Ba2PtCu [R3m] / DFT (r2SCAN) / DOS within ~0.2 eV of E_F: 0.833 states/eV per atom / mean Fermi velocity ⟨v_F⟩: 3.431 10⁵ m/s / shear modulus (VRH average): 6.78 GPa / aggregate Young's modulus Y (VRH): 18.21 GPa / C11: 52.18 GPa / C12: 23.23 GPa
C9H6FNO3S [P-1] / r2SCAN+D3(BJ)-ATM / calculated minimum direct band gap: 3.316 eV
TlNbF8 [Amm2] / DFT-PBEsol / calculated minimum direct band gap: 2.169 eV
TaNiGa2 [P4/mmm] / AM05 (remark: doubtful) / mean Fermi velocity ⟨v_F⟩: 4.288 10⁵ m/s
La3S4 [R-3m] / optB88-vdW (remark: doubtful: it includes the strain energy of another functional's geometry) / formation energy per atom: -2.3 eV/atom [observed: La3S4 (I-43d): formation enthalpy = -401 kcal/mol (298 K)]
MnCo2Pb [Fm-3m], fixed MnCo2Sn cell / DFT-PBEsol / net magnetic moment μ: 1.3 μB per atom
YGe2 [I4/mmm] / AM05 (remark: doubtful: it includes the strain energy of another functional's geometry) / relative energy E_rel vs. the AlB2-type polymorph: 101.7 meV per atom
ordered Bi2Te2Se0.5S0.5 [P2/m], uniaxial strain ε = -1.5% along [010] / rev-vdW-DF2 / calculated energy gap: 0.2 eV
TiSTe [Aem2] / r2SCAN+rVV10 / volume per atom: 24 A^3/atom
ordered W3Te0.5S1.5 [Amm2] / GFN1-xTB (tight binding) / volume per atom: 17 A^3/atom
Sr2RhZn [R3m] / TM / DOS within ~0.2 eV of E_F: 0.756 states/eV per atom / mean Fermi velocity ⟨v_F⟩: 3.989 10⁵ m/s
La4FeCuCo2Ge8 [Cm] / SevenNet-0 (machine-learned potential) / volume per atom: 20 A^3/atom
NiGe [C2/m], (001) in-plane biaxial strain of +1% / hybrid DFT (HSE06) / DOS within ~0.2 eV of E_F: 0.244 states/eV per atom / energy difference ΔE with respect to the unstrained lattice: 2.242 meV per atom / half-trace of the in-plane stress tensor (compression negative): 2.774 GPa
Cd6Zn [R-3] / DFT (r2SCAN) (remark: without LO-TO splitting) / maximum zone-center phonon frequency (no LO-TO splitting): 152 1/cm
C24H28N2O4 [C2/c], at p = 2 GPa / r2SCAN+rVV10 / volume per atom: 8 A^3/atom [observed: C24H28N2O4 (C2/c) at ambient pressure: volume = 9.47 Å³/atom (173 K, diffraction)]
Sr3RuO6 [C2/m] / DFT (r2SCAN) / average first-shell bond length around the Sr site: 2.503 Å
LiGa3As2Se2 [P-4m2] / hybrid DFT (HSE06) / calculated energy gap: 1.6 eV
Cd4MgS4Te [Imm2] / PET-OMAD-S (machine-learned potential) (remark: without LO-TO splitting) / maximum zone-center phonon frequency (no LO-TO splitting): 336 1/cm
Ti2Ag5 [I4/mmm] / DFT (LDA) / formation energy per atom: -0.1 eV/atom
RbLiH2Br2Cl2 [C2], -1.2% uniaxial strain along [010] / DFT (r2SCAN) / calculated minimum direct band gap: 5.196 eV
Ba2BiSbO6 [R-3], -1% biaxial strain in the (0001) plane / vdW-DF2 / energy difference ΔE with respect to the unstrained lattice: 2.248 meV per atom / half-trace of the in-plane stress tensor (compression negative): -1.996 GPa
Ru3OsTe4Se4 [C2/m], uniaxial strain ε = -0.75% along [100] / DFT (r2SCAN) / distance from osmium to the furthest atom in its first coordination sphere: 2.606 Å / average transverse strain: 0.193 %
BaCaCuZn4Ge3 [P-4m2] / DFT (r2SCAN) / DOS within ~0.4 eV of E_F: 0.308 states/eV per atom
La2CuO4 [Cmce], +3% uniaxial strain along [010] / DFT-PBEsol / volume per atom: 13 A^3/atom [observed: unstrained La2CuO4 (Cmce): volume = 13.58 Å³/atom (diffraction)]
L12 Ni3Fe [Pm-3m] / DFT-PBEsol / net magnetic moment μ: 1.2 μB per atom [observed: saturation moment per atom = 1.2 μB (Cu3Au type, 0 K, ordered state)]
La5As4Sb [I4/mmm], +1.5% biaxial strain in the (001) plane, other dimensions held / DFT (r2SCAN) / average nearest-neighbor distance: 3.093 Å / shortest center-to-vertex distance in the La coordination polyhedron: 3.052 Å / distance from lanthanum to the furthest atom in its first coordination sphere: 3.252 Å
ZrNi3Ge2 [P63/mmc] / PET-OMat-S (machine-learned potential) / shear modulus (VRH average): 57.75 GPa / aggregate Young's modulus Y (VRH): 154.3 GPa / C11: 260.6 GPa / C12: 160.7 GPa / C13: 103.1 GPa / C33: 192.6 GPa
Hf2CrNi [P4/mmm] / DFT-PBEsol / calculated energy gap: 0.0 eV
C20H18F2N2O4 [P-1], at p = 1 GPa / rVV10 / cell parameter a: 7.369 Å / b lattice parameter: 10.77 Å / c-axis lattice parameter: 10.96 Å / mass density: 1.688 g/cc / average nearest-neighbor distance: 1.184 Å / shortest center-to-vertex distance in the O coordination polyhedron: 1.045 Å
Nb2O5 [C2/m], under +1.12% shear between [100] and [010] / HSE06+BSE / E_B of the lowest-lying direct exciton: 0.661 eV / optical gap (lowest bright exciton): 3.602 eV / 589 nm refractive index with excitonic contributions included: 2.207 [observed: unstrained Nb2O5 (B, C2/c): refractive index = 2.64 (at 632.8 nm)]
CsSrP [P4/nmm] / LDA (VWN) / harmonic mean of the directional hole effective masses: 0.954 mₑ
BaSrZrTaO6 [I-4m2] / r2SCAN+D3(BJ)-ATM / volume per atom: 14 A^3/atom